Computed values

- NbW$_{6}$ (space group #69): DFT-PBE volumetric mass density 17.35 g/cm^3, mean nearest-neighbour distance 2.756 Å, average distance d$_{avg}$ from Nb to the 8 nearest atoms 2.798 Å
- Co$_{3}$Au (space group #221): DFT-PBE volumetric mass density 12.23 g/cm^3, mean nearest-neighbour distance 2.618 Å, length of lattice vector a 3.702 Å, average distance d$_{avg}$ from Au to the 12 nearest atoms 2.618 Å, average distance d$_{avg}$ from Co to the 12 nearest atoms 2.618 Å
- Al$_{4}$In$_{2}$WO$_{12}$ (space group #1): DFT-r2SCAN volumetric mass density 6.006 g/cm^3, mean nearest-neighbour distance 1.860 Å, length of lattice vector a 5.679 Å, b 5.774 Å, unit-cell parameter c 6.204 Å, average distance d$_{avg}$ from Al to the 6 nearest atoms 2.003 Å
- Ta4NbWC2N4 (space group Imm2): DFT-PBE volumetric mass density 12.85 g/cm^3, mean nearest-neighbour distance 2.086 Å, length of lattice vector a 5.832 Å, b 9.201 Å, unit-cell parameter c 5.206 Å, average distance d$_{avg}$ from Nb to the 3 nearest atoms 2.060 Å
- YSc$_{2}$InGa$_{2}$N$_{6}$ (space group #8): DFT-r2SCAN volumetric mass density 6.171 g/cm^3, mean nearest-neighbour distance 2.180 Å, length of lattice vector a 16.31 Å, b 3.184 Å, unit-cell parameter c 5.662 Å, angle between the a and c axes of the conventional cell 108.8 degrees
- TiCo$_{6}$Si$_{2}$Ge$_{4}$ (space group #187): DFT-PBEsol volumetric mass density 7.903 g/cm^3, mean nearest-neighbour distance 2.384 Å, length of lattice vector a 4.912 Å, unit-cell parameter c 7.525 Å, average distance d$_{avg}$ from Ge to the 6 nearest atoms 2.442 Å, average distance d$_{avg}$ from Si to the 6 nearest atoms 2.356 Å
- Cd6SeS5 (space group Cm): DFT-r2SCAN volumetric mass density 4.876 g/cm^3, mean nearest-neighbour distance 2.552 Å, length of lattice vector a 7.249 Å, b 12.56 Å, unit-cell parameter c 7.249 Å, angle between the a and c axes of the conventional cell 109.5 degrees
- Al$_{3}$In$_{2}$Ga$_{3}$N$_{8}$ (space group #81): DFT-PBE volumetric mass density 5.333 g/cm^3, mean nearest-neighbour distance 1.960 Å, length of lattice vector a 4.616 Å, unit-cell parameter c 9.234 Å, average distance d$_{avg}$ from In to the 4 nearest atoms 2.135 Å, average distance d$_{avg}$ from Al to the 4 nearest atoms 1.921 Å
- zirconium titanate (ZrTiO$_{4}$) (space group #11): DFT-PBEsol volumetric mass density 5.250 g/cm^3, mean nearest-neighbour distance 1.970 Å, length of lattice vector a 5.637 Å, b 3.369 Å, unit-cell parameter c 7.212 Å, angle between the a and c axes of the conventional cell 110.3 degrees; vs observed: ZrTiO4 (orthorhombic, Pbcn): density 5.15 g/cm³ (theoretical density from unit cell)
- W$_{3}$MoSe$_{4}$TeS$_{3}$ (space group #6): PBE+D3(BJ) volumetric mass density 8.475 g/cm^3, mean nearest-neighbour distance 2.472 Å, length of lattice vector a 5.617 Å, b 3.254 Å, unit-cell parameter c 12.72 Å, angle between the a and c axes of the conventional cell 90.22 degrees
- NaLiTa$_{2}$O$_{6}$ (space group #146): DFT-PBEsol volumetric mass density 7.149 g/cm^3, mean nearest-neighbour distance 1.992 Å, length of lattice vector a 5.345 Å, average distance d$_{avg}$ from Ta to the 6 nearest atoms 1.988 Å
- Sc$_{4}$MgZnO$_{8}$ (space group #216): DFT-PBEsol volumetric mass density 3.981 g/cm^3, mean nearest-neighbour distance 2.044 Å, length of lattice vector a 8.721 Å, average distance d$_{avg}$ from Zn to the 4 nearest atoms 2.018 Å, average distance d$_{avg}$ from Mg to the 4 nearest atoms 2.026 Å
- La$_{4}$Al$_{3}$FeO$_{12}$ (space group #229): DFT-PBE volumetric mass density 6.617 g/cm^3, mean nearest-neighbour distance 2.059 Å, length of lattice vector a 7.628 Å, average distance d$_{avg}$ from Al to the 6 nearest atoms 1.902 Å, average distance d$_{avg}$ from Fe to the 6 nearest atoms 1.923 Å
- Ta$_{2}$NbWO$_{8}$ (space group #47): DFT-r2SCAN volumetric mass density 9.132 g/cm^3, mean nearest-neighbour distance 2.000 Å, length of lattice vector a 2.825 Å, b 7.019 Å, unit-cell parameter c 7.030 Å, average distance d$_{avg}$ from Nb to the 6 nearest atoms 2.064 Å
- Hf$_{6}$ZrTiC$_{2}$N$_{6}$ (space group #6): DFT-PBE volumetric mass density 11.60 g/cm^3, mean nearest-neighbour distance 2.254 Å, length of lattice vector a 5.586 Å, b 3.222 Å, unit-cell parameter c 10.65 Å, angle between the a and c axes of the conventional cell 100.1 degrees
- W$_{3}$Pd$_{2}$GeSi$_{3}$ (space group #42): DFT-PBE volumetric mass density 11.28 g/cm^3, mean nearest-neighbour distance 2.588 Å, length of lattice vector a 4.511 Å, b 14.67 Å, unit-cell parameter c 8.198 Å, average distance d$_{avg}$ from Ge to the 10 nearest atoms 2.661 Å
- CuAuAgSn (space group F-43m): DFT-r2SCAN volumetric mass density 11.50 g/cm^3, mean nearest-neighbour distance 2.838 Å, average distance d$_{avg}$ from Cu to the 8 nearest atoms 2.838 Å, average distance d$_{avg}$ from Au to the 8 nearest atoms 2.838 Å
- K$_{3}$RbNi$_{2}$O$_{4}$ (space group #38): DFT-PBE volumetric mass density 2.966 g/cm^3, mean nearest-neighbour distance 2.134 Å, length of lattice vector a 5.773 Å, b 5.779 Å, unit-cell parameter c 12.89 Å, average distance d$_{avg}$ from Rb to the 5 nearest atoms 2.884 Å
- ScInGa$_{2}$O$_{6}$ (space group #8): DFT-PBEsol volumetric mass density 5.643 g/cm^3, mean nearest-neighbour distance 1.940 Å, length of lattice vector a 12.13 Å, b 3.136 Å, unit-cell parameter c 6.360 Å, angle between the a and c axes of the conventional cell 106.0 degrees
- RuNiSnSi (space group #31): DFT-PBE volumetric mass density 7.977 g/cm^3, mean nearest-neighbour distance 2.415 Å, length of lattice vector a 3.690 Å, b 6.265 Å, unit-cell parameter c 5.521 Å, average distance d$_{avg}$ from Sn to the 8 nearest atoms 2.919 Å
- WCrN$_{2}$ (space group #146): DFT-PBEsol volumetric mass density 12.19 g/cm^3, mean nearest-neighbour distance 2.059 Å, length of lattice vector a 4.789 Å, unit-cell parameter c 16.29 Å, average distance d$_{avg}$ from Cr to the 6 nearest atoms 2.077 Å
- ZnCd$_{3}$S$_{2}$Se$_{2}$ (space group #42): DFT-PBE volumetric mass density 4.941 g/cm^3, mean nearest-neighbour distance 2.484 Å, length of lattice vector a 8.383 Å, b 8.440 Å, unit-cell parameter c 11.87 Å, average distance d$_{avg}$ from Cd to the 4 nearest atoms 2.625 Å
- Ba$_{2}$Pb$_{2}$Hf$_{2}$ZrTiO$_{12}$ (space group #69): DFT-PBEsol volumetric mass density 8.317 g/cm^3, mean nearest-neighbour distance 2.194 Å, length of lattice vector a 8.191 Å, b 11.58 Å, unit-cell parameter c 11.60 Å, average distance d$_{avg}$ from Zr to the 6 nearest atoms 2.077 Å
- SnSi$_{4}$Ge$_{2}$C$_{3}$ (space group #8): DFT-PBE volumetric mass density 4.424 g/cm^3, mean nearest-neighbour distance 2.025 Å, length of lattice vector a 11.75 Å, b 3.445 Å, unit-cell parameter c 8.761 Å, angle between the a and c axes of the conventional cell 119.2 degrees
- IrPtCu2Al8 (space group P422): DFT-PBE volumetric mass density 6.507 g/cm^3, mean nearest-neighbour distance 2.562 Å, length of lattice vector a 6.104 Å, unit-cell parameter c 5.001 Å, average distance d$_{avg}$ from Pt to the 10 nearest atoms 2.614 Å, average distance d$_{avg}$ from Ir to the 10 nearest atoms 2.575 Å
- ScNi$_{6}$C$_{2}$TeS (space group #6): DFT-PBEsol volumetric mass density 6.634 g/cm^3, mean nearest-neighbour distance 1.991 Å, length of lattice vector a 6.501 Å, b 3.579 Å, unit-cell parameter c 6.628 Å, angle between the a and c axes of the conventional cell 109.5 degrees
- Sr$_{2}$BiNbO$_{6}$ (space group #87): DFT-PBEsol volumetric mass density 6.515 g/cm^3, mean nearest-neighbour distance 2.137 Å, length of lattice vector a 5.845 Å, unit-cell parameter c 8.553 Å, average distance d$_{avg}$ from Sr to the 8 nearest atoms 2.758 Å
- BaPbHfZrO6 (space group Pmmm): DFT-PBEsol volumetric mass density 8.256 g/cm^3, mean nearest-neighbour distance 2.241 Å, length of lattice vector a 4.150 Å, b 5.866 Å, unit-cell parameter c 5.867 Å, average distance d$_{avg}$ from Ba to the 12 nearest atoms 2.933 Å
- Sn4SiGe3 (space group Cm): DFT-PBE volumetric mass density 5.098 g/cm^3, mean nearest-neighbour distance 2.583 Å, length of lattice vector a 16.13 Å, b 4.364 Å, unit-cell parameter c 7.543 Å, angle between the a and c axes of the conventional cell 117.8 degrees
- ZnCuRh$_{4}$O$_{8}$ (space group #216): DFT-PBEsol volumetric mass density 7.263 g/cm^3, mean nearest-neighbour distance 2.007 Å, length of lattice vector a 8.487 Å, average distance d$_{avg}$ from Zn to the 4 nearest atoms 1.988 Å, average distance d$_{avg}$ from Cu to the 4 nearest atoms 2.014 Å
- La$_{5}$Sn$_{3}$Cl (space group #193): DFT-r2SCAN volumetric mass density 6.419 g/cm^3, mean nearest-neighbour distance 3.230 Å, length of lattice vector a 9.657 Å, unit-cell parameter c 6.957 Å, average distance d$_{avg}$ from Cl to the 8 nearest atoms 3.166 Å; vs observed: a = 9.603, c = 6.89 Å (diffraction)
- GdCo$_{3}$Ni$_{2}$ (space group #65): DFT-PBEsol (remark: not the ground state) volumetric mass density 9.451 g/cm^3, mean nearest-neighbour distance 2.441 Å, length of lattice vector a 4.901 Å, b 8.318 Å, unit-cell parameter c 3.891 Å, average distance d$_{avg}$ from Ni to the 6 nearest atoms 2.421 Å